Simulation summary

DFT-HSE06 gives orthorhombic iron disilicide a calculated largest spacing between adjacent energy levels near the Fermi level of 1.438 eV and a calculated energy gap between occupied and unoccupied states of 1.438 eV. Experimentally, it has a band gap of 0.87 eV (direct, optical absorption).

HSE06+D3(BJ) predicts that the point defect N_S (site 8 of 8) in Hf2ZrTiS8 in #1 (1 of 16 replaced) has a calculated largest spacing between adjacent energy levels near the Fermi level of 0.996 eV and a calculated energy gap between occupied and unoccupied states of 0.000 eV.

DD-RSH-CAM gives germanium dioxide in #33 a calculated largest spacing between adjacent energy levels near the Fermi level of 8.490 eV and a calculated energy gap between occupied and unoccupied states of 8.490 eV. As measured, GeO2 (rutile, P42/mnm) has a band gap of 4.68 eV (10 K, optical absorption).

HSE12 gives the point defect N_O (site 4 of 6) in Al4GeSiO10 in #38 (1 of 30 replaced) a calculated largest spacing between adjacent energy levels near the Fermi level of 3.983 eV, a calculated energy gap between occupied and unoccupied states of 3.983 eV, a total spin magnetic moment of the cell of 1 μB and a largest on-site spin moment of 0.647 μB.

HSEsol gives V substituting for Cd (site 1 of 2) in Mg2Cd3Te5 in Cm (1 in 9) a calculated largest spacing between adjacent energy levels near the Fermi level of 1.527 eV, a calculated energy gap between occupied and unoccupied states of 1.527 eV, a total spin magnetic moment of the cell of 3 μB and a largest on-site spin moment of 2.637 μB. In experiments on Cd0.6Mg0.4Te (alloy, F-43m), the band gap is 2.35 eV (film, 5 K).

HSE06+D3(BJ) predicts that the point defect Se_i⁰ in gallium(III) selenide in #12 (cell size N_atoms = 30) has a calculated largest spacing between adjacent energy levels near the Fermi level of 0.986 eV and a calculated energy gap between occupied and unoccupied states of 0.986 eV. Measurements on undoped Ga2Se3 (phase not stated) find a band gap of 1.9 eV.

DFT-r2SCAN gives the point defect Re_In in perovskite lanthanum indate (1 of 8 replaced) a calculated largest spacing between adjacent energy levels near the Fermi level of 2.255 eV and a calculated energy gap between occupied and unoccupied states of 0.479 eV.

DFT-HSE06 predicts that indium niobate in #30 has a calculated largest spacing between adjacent energy levels near the Fermi level of 4.992 eV and a calculated energy gap between occupied and unoccupied states of 4.992 eV.

DFT-PBEsol predicts that La2ScFeO6 in #2 (remark: not the ground state) has a calculated largest spacing between adjacent energy levels near the Fermi level of 0.544 eV.

r2SCAN+rVV10 predicts that the point defect In_Sr in Sr4GeS5 in #79 (1 of 16 replaced) (remark: doubtful: the cells may differ in a second way, such as a distortion that only some of them made, so their differences needn't come from the stated change) has a calculated largest spacing between adjacent energy levels near the Fermi level of 0.918 eV and a calculated energy gap between occupied and unoccupied states of 0.517 eV.

N12 gives the point defect H_i⁰ in CdZn6S7 in #160 (cell size N_atoms = 42) (remark: doubtful: the moment doesn't fit the electron count, so bands are partly filled on this k-mesh) a calculated largest spacing between adjacent energy levels near the Fermi level of 1.860 eV and a calculated energy gap between occupied and unoccupied states of 0.000 eV.

r2SCANh predicts that the point defect Cr_Te (3-fold site) in β-arsenic telluride (1 of 21 replaced) (remark: doubtful: the moment doesn't fit the electron count, so bands are partly filled on this k-mesh) has a calculated largest spacing between adjacent energy levels near the Fermi level of 0.258 eV, a calculated energy gap between occupied and unoccupied states of 0.000 eV, a total spin magnetic moment of the cell of 3.75 μB and a largest on-site spin moment of 3.580 μB. Measurements on undoped As2Te3 (monoclinic, C2/m) find a band gap of 1.0 eV (0 K).

MS1 predicts that the point defect C_Ge in GeSi11 in #21 (1 of 4 replaced) has a calculated largest spacing between adjacent energy levels near the Fermi level of 1.105 eV and a calculated energy gap between occupied and unoccupied states of 1.105 eV.

DD-r2SCANH gives Pt substituting for Ta in Ta2O5 in Pmmn (12.5% Pt) (remark: doubtful: a hybrid seldom loses a moment, so this one has probably kept a false state from its start) a calculated largest spacing between adjacent energy levels near the Fermi level of 2.248 eV, a calculated energy gap between occupied and unoccupied states of 0.000 eV, a total spin magnetic moment of the cell of 0.111 μB and a largest on-site spin moment of 0.037 μB. In the lab, undoped Ta2O5 (phase not stated) shows a band gap of 3.9 eV.

DFT-HSE06 predicts that the point defect Lu_Hf in cubic hafnium(IV) nitride in #220 (1 of 24 replaced) has a calculated largest spacing between adjacent energy levels near the Fermi level of 1.930 eV and a calculated energy gap between occupied and unoccupied states of 0.000 eV. Experimentally, undoped Hf3N4 (cubic (c-Hf3N4), I-43d) has a band gap of 1.8 eV.

DFT-PBEsol predicts that the point defect I_Te in Ag2ZnSiTe4 in #82 (1 of 20 replaced) has a calculated largest spacing between adjacent energy levels near the Fermi level of 0.413 eV and a calculated energy gap between occupied and unoccupied states of 0.000 eV.

DFT-PBEsol gives the point defect Al_Sn in Hf2SnS3Se3 in #156 (1 of 4 replaced) a calculated largest spacing between adjacent energy levels near the Fermi level of 0.233 eV and a calculated energy gap between occupied and unoccupied states of 0.000 eV.

DFT-HSE06 gives the point defect Sn_In in Na5InS4 in #11 (1 of 4 replaced) a calculated largest spacing between adjacent energy levels near the Fermi level of 1.859 eV, a calculated energy gap between occupied and unoccupied states of 0.628 eV, a total spin magnetic moment of the cell of 1 μB and a largest on-site spin moment of 0.208 μB.

DD-RSH-CAM gives SrAg2S2 in #164 a calculated largest spacing between adjacent energy levels near the Fermi level of 2.363 eV and a calculated energy gap between occupied and unoccupied states of 2.363 eV.

mBEEF gives Ge substituting for In (site 2 of 2) in In2GaAl3P6 in Pm (1 in 4) a calculated largest spacing between adjacent energy levels near the Fermi level of 1.030 eV and a calculated energy gap between occupied and unoccupied states of 0.000 eV.

DFT-HSE06 gives a freestanding sheet of ordered PtS0.75Se1.25 a calculated largest spacing between adjacent energy levels near the Fermi level of 2.093 eV and a calculated energy gap between occupied and unoccupied states of 2.093 eV.

DFT-HSE06 predicts that Mg2RuFeO6 in R3 (remark: doubtful) has a calculated largest spacing between adjacent energy levels near the Fermi level of 2.446 eV, a calculated energy gap between occupied and unoccupied states of 2.446 eV and a largest on-site spin moment of 4.137 μB.

r2SCANh gives In3GaP2As2 in #160 a calculated largest spacing between adjacent energy levels near the Fermi level of 0.826 eV and a calculated energy gap between occupied and unoccupied states of 0.826 eV.

HSEsol gives the point defect Va_Hf⁰ (next to 3 S and 3 Se) in a sheet of ordered HfS1.5Se0.5 (cell size N_atoms = 36) a calculated largest spacing between adjacent energy levels near the Fermi level of 0.922 eV and a largest on-site spin moment of 0.499 μB.